Computed values

According to DFT (PBEsol), orthorhombic HfTi3Se8 (Cmmm) (lattice fixed to that of HfZr3Se8) has a largest local magnetic moment (spin contribution) of 0.404 Bohr magnetons.
At the HSEsol level, hexagonal WReSe4 (P-6m2) shows a largest local magnetic moment (spin contribution) of 0.761 Bohr magnetons.
At the DFT (r2SCAN) level, Mn3Sn3SiO8 (Cmc21) shows a largest local magnetic moment (spin contribution) of 4.430 Bohr magnetons.
At the AM05 level, triclinic CuFePt2F12 (P-1) (-1.5% [100] uniaxial strain) shows a largest local magnetic moment (spin contribution) of 3.902 Bohr magnetons.
At the LDA+U level, Cu2ZnSiO4 (P-3m1) shows a largest local magnetic moment (spin contribution) of 0.001 Bohr magnetons.
According to DFT (r2SCAN), monoclinic Bi2CrNiO6 (C2/c) has a largest local magnetic moment (spin contribution) of 2.290 Bohr magnetons.
According to DFT (r2SCAN), monoclinic Ti3VO8 (Cm) ((001)-plane biaxial strain: +1%) has a largest local magnetic moment (spin contribution) of 0.754 Bohr magnetons.
At the hybrid DFT (HSE06) level, HfTiV2O8 (Imm2) shows a largest local magnetic moment (spin contribution) of 0.788 Bohr magnetons.
According to DFT (PBEsol), orthorhombic NaLiFe2F6 (Amm2) (uniaxially strained by +2% along [001], zero transverse strain) has a largest local magnetic moment (spin contribution) of 3.423 Bohr magnetons, an E_strained − E_unstrained of 1.408 meV/atom and a uniaxial normal stress (compression negative) of 2.154 GPa.
As measured, NiCO3 (R-3c) has an ordered moment of 1.9 μB (for Ni, at 4.5 K, by neutron diffraction, on a powder). According to DFT (r2SCAN), gaspéite (NiCO3) (remark: not the ground state) has a largest local magnetic moment (spin contribution) of 1.704 Bohr magnetons.
According to DFT (PBE), V3NiAl2B (Fd-3m) has a largest local magnetic moment (spin contribution) of 0.000 Bohr magnetons.
According to hybrid DFT (HSE06), Mn2PBr (Cm) has a largest local magnetic moment (spin contribution) of 4.184 Bohr magnetons.
At the PBE+U level, Sr2CrSO6 (I4/m) shows a largest local magnetic moment (spin contribution) of 3.700 Bohr magnetons.
According to DFT (PBE), Mn2Cu3Ni3 (P-4m2) has a largest local magnetic moment (spin contribution) of 3.590 Bohr magnetons.
Measurements on unstrained FeBO3 (R-3c) find an ordered moment of 4.7 μB (for Fe, 77 K). According to DFT (r2SCAN), calcite-type FeBO3 (uniaxially strained by +1.6% along [0001], zero transverse strain) (remark: not the ground state) has a largest local magnetic moment (spin contribution) of 4.213 Bohr magnetons, an E_strained − E_unstrained of 1.446 meV/atom and a uniaxial normal stress (compression negative) of 3.793 GPa.
According to DFT (PBE), FeNiO2 (C2/m) has a largest local magnetic moment (spin contribution) of 3.402 Bohr magnetons.
According to DFT (PBE), Ti2V2Pt4Al7 (I4/mmm) has a largest local magnetic moment (spin contribution) of 1.650 Bohr magnetons.
According to hybrid DFT (HSE06), monoclinic CuZn5O6 (Cm) has a largest local magnetic moment (spin contribution) of 0.786 Bohr magnetons.
At the PBE+U level, cubic Gd5Ru3Ga2 (I213) shows a largest local magnetic moment (spin contribution) of 6.950 Bohr magnetons.
At the DFT (PBEsol) level, hexagonal MnSe (P63/mmc) shows a largest local magnetic moment (spin contribution) of 3.744 Bohr magnetons.
Experimentally, unstrained MgCr2O4 (Fd-3m) has an ordered moment of 2.63 μB (for Cr, 4.2 K). According to DFT (PBE), spinel MgCr2O4 (lattice fixed to that of MgTi2O4) has a largest local magnetic moment (spin contribution) of 2.844 Bohr magnetons.
According to DFT (PBE), monoclinic CdMnTe2 (Cm) (+1.5% [100] uniaxial strain) has a largest local magnetic moment (spin contribution) of 4.667 Bohr magnetons, an E_strained − E_unstrained of 0.977 meV/atom and a uniaxial normal stress (compression negative) of 0.579 GPa.
According to PBE+U, monoclinic Ba3MgCrO6 (C2/c) has a largest local magnetic moment (spin contribution) of 2.090 Bohr magnetons.
In the lab, CoPS3 (monoclinic layered, C2/m) shows an ordered moment of 3.5 μB (single crystal, for Co, 10 K, single-crystal neutron diffraction). At the r2SCAN+rVV10 level, monoclinic CoPS3 (C2) (remark: not the ground state; doubtful) shows a largest local magnetic moment (spin contribution) of 2.265 Bohr magnetons.